r2SCAN meta-GGA gives TaNb2CrN4 in R3m a V/N of 10.3 Å³ per atom.
DFT (PBEsol) predicts that trigonal Sn2PdNi2 in P3m1, No. 156 ((0001) plane strained biaxially by +0.5%) has a V/N of 16.2 Å³ per atom.
PET-OMat-S (machine-learned potential) gives orthorhombic Al2CoPd6 in Fmmm, No. 69 ((001) plane strained biaxially by -2%) a V/N of 14.2 Å³ per atom.
PET-OMat-S (machine-learned potential) gives orthorhombic Rh2CrZr in Pmmm, No. 47 a V/N of 15.9 Å³ per atom.
rSCAN gives monoclinic K2RbCsCl4 in P2/m, No. 10 a V/N of 35.0 Å³ per atom.
r2SCAN+rVV10 predicts that orthorhombic ZrSPo in Pnma, No. 62 (+1% axial strain in the [100] direction) has a V/N of 28.6 Å³ per atom.
DFT (PBEsol) predicts that hexagonal Pt2Si3 in P63/mmc, No. 194 (under an applied pressure of 4 GPa) has a V/N of 15.5 Å³ per atom.
DFT (PBEsol) predicts that tetragonal SnGa3Zn4Sr2 in P-4m2, No. 115 (under an applied pressure of 2 GPa) has a V/N of 20.0 Å³ per atom.
SevenNet-l3i5 (machine-learned potential) predicts that Ag2Al in I4/mmm has a V/N of 17.1 Å³ per atom.
PET-OMat-S (machine-learned potential) predicts that hexagonal WO3 in P6/mmm (+1% biaxial strain in the (11-20) plane) has a V/N of 15.9 Å³ per atom. As measured, unstrained WO3 (P6/mmm) has a volume of 14.99 Å³/atom (diffraction).
r2SCAN meta-GGA predicts that tetragonal cadmium metaborate in I4/m, No. 87 has a V/N of 10.2 Å³ per atom.
r2SCAN+D3(BJ) predicts that monoclinic PtTi2S4Se2 in Cm, No. 8 has a V/N of 20.0 Å³ per atom.
PET-OMAD-S (machine-learned potential) predicts that monoclinic SnLa4Te4 in C2/m, No. 12 has a V/N of 38.4 Å³ per atom.
r2SCAN meta-GGA predicts that monoclinic MgCa5Te5S in Cm, No. 8 ((100) plane strained biaxially by +0.75%) has a V/N of 30.4 Å³ per atom.
DFT (PBEsol) gives RbCaClBr2 in Cmcm a V/N of 31.3 Å³ per atom.
optB88-vdW predicts that orthorhombic AuLaO3 in Ama2, No. 40 has a V/N of 15.5 Å³ per atom. In the lab, AuLaO3 (Pbcm) shows a volume of 15.02 Å³/atom (diffraction).
PET-OMAD-S (machine-learned potential) predicts that Zr2RuPt3Si4 in P-4m2 (at 10 GPa) has a V/N of 15.0 Å³ per atom.
DFT (PBEsol) predicts that orthorhombic Cu2Ag2EuLaGe4 in C222, No. 21 has a V/N of 18.8 Å³ per atom.
rVV10 predicts that tetragonal AlGaIr4Mn2 in P4/mmm, No. 123 has a V/N of 14.2 Å³ per atom.
r2SCAN meta-GGA gives Pb2FeWO6 in Fm-3m a V/N of 12.7 Å³ per atom.
PET-OMat-S (machine-learned potential) gives orthorhombic AlMnLi2O4 in Pmn21, No. 31 a V/N of 10.8 Å³ per atom.
PET-OMat-S (machine-learned potential) gives TaP in I41md a V/N of 15.9 Å³ per atom.
GAM gives monoclinic Ge4SSe2Te in P2/m, No. 10 (under an applied pressure of 1.5 GPa) a V/N of 24.6 Å³ per atom.
r2SCAN meta-GGA predicts that orthorhombic Hf2CuCeN4 in Cmcm, No. 63 ((001) plane strained biaxially by +1.6%) has a V/N of 12.6 Å³ per atom.